Simulation summary

At the PBEsol level, a ZnCuO2(11-20) slab (P3m1, No. 156) (d_slab = 6.4 Å) shows a work function Φ of 5.73 eV. At the rev-vdW-DF2 level, a FeB-type titanium monosilicide(001) slab (Pnma, No. 62) (d_slab = 7.4 Å) shows a work function Φ of 4.30 eV. According to LDA, a NiAs-type nickel bismuthide(10-10) slab (d_slab = 7.1 Å) has a work function Φ of 4.40 eV. According to LDA, a B2 nickel monoaluminide(110) slab (d_slab = 6.1 Å) has a work function Φ of 4.82 eV. In experiments on it, the work function is 4.8 eV (single crystal, (110) face). According to PBE, a RhVHf2(110) slab (P4/mmm, No. 123) (d_slab = 9.1 Å) has a work function Φ of 4.22 eV. At the r2SCAN+rVV10 level, the (111) surface of Ru (Fm-3m) (15.2 Å film) shows a work function Φ of 5.04 eV. Experiment gives Ru (hexagonal close packed, P63/mmc) a work function of 4.71 eV. According to AM05, a PbTl(11-20) slab (R-3m, No. 166) (d_slab = 10.3 Å) has a work function Φ of 3.49 eV. According to r2SCAN, an eta-Sn4Au(110) slab (Ccce, No. 68) (d_slab = 11.5 Å) has a work function Φ of 4.24 eV. At the LDA level, a sheet of ZrTaSnSe6 shows a work function Φ of 5.58 eV. At the r2SCAN level, a WTa2CN2(010) slab (Amm2, No. 38) (d_slab = 13.2 Å) shows a work function Φ of 4.28 eV. At the PBEsol level, a NiCoFe2(110) slab (P4/mmm, No. 123) (d_slab = 4.1 Å) shows a work function Φ of 4.90 eV. At the PBE+D2 level, the (311) surface of Pd (Fm-3m) (10.5 Å film) shows a work function Φ of 4.92 eV. Experiment gives Pd (Fm-3m) a work function of 5 eV (polycrystal, outgassed and annealed at high temperature in high vacuum). At the PBE level, a fluorite-type cobalt disilicide(110) slab (d_slab = 9.4 Å) shows a work function Φ of 4.89 eV. Measurements on CoSi2 (Fm-3m) find a work function of 4.62 eV (polycrystal). At the r2SCAN level, the (10-10) surface of PdNi2 (P-3m1) (9.1 Å film) shows a work function Φ of 4.70 eV. At the LDA level, a (001)-cut slab of Pt (platinum) (thickness ~10 Å, Rh replacing the outermost Pt atoms) shows a work function Φ of 5.55 eV. According to PBE, a (010)-cut slab of Sn2CuAu (~11 Å thick ({0001} of the parent hexagonal lattice)) has a work function Φ of 4.42 eV. According to PBEsol, a rock-salt zirconium(IV) carbide(110) slab (Fm-3m, No. 225) (d_slab = 8.3 Å) has a work function Φ of 3.56 eV. Measurements on ZrC (Fm-3m) find a work function of 3.8 eV. According to revTPSS, bromine-site sulfur in a sheet of BiInPBr (+2% in-plane biaxial strain, 25% S doping) (remark: doubtful) has a work function Φ of 5.21 eV. At the PBEsol level, a PtSn4-type Sn4Ir(001) slab (d_slab = 12.6 Å) shows a work function Φ of 4.33 eV. At the rev-vdW-DF2 level, a freestanding sheet of SnNbS2Se2 (Cm, No. 8) (2-layer-thick film) shows a work function Φ of 5.88 eV. At the LDA level, the (111) surface of Ru2P (Fm-3m) (6.3 Å film) shows a work function Φ of 4.95 eV. At the PBE level, an orthorhombic nickel monogermanide(100) slab (Pnma, No. 62) (d_slab = 10.8 Å) shows a work function Φ of 4.62 eV. At the optB88-vdW level, a MoGeSi(110) slab (I4mm, No. 107) (d_slab = 6.9 Å) shows a work function Φ of 4.47 eV. According to LDA, the (001) surface of orthorhombic PtSi (Pnma) (14.8 Å film) has a work function Φ of 4.95 eV. Experimentally, PtSi (Pnma) has a work function of 5.4 eV (300 K).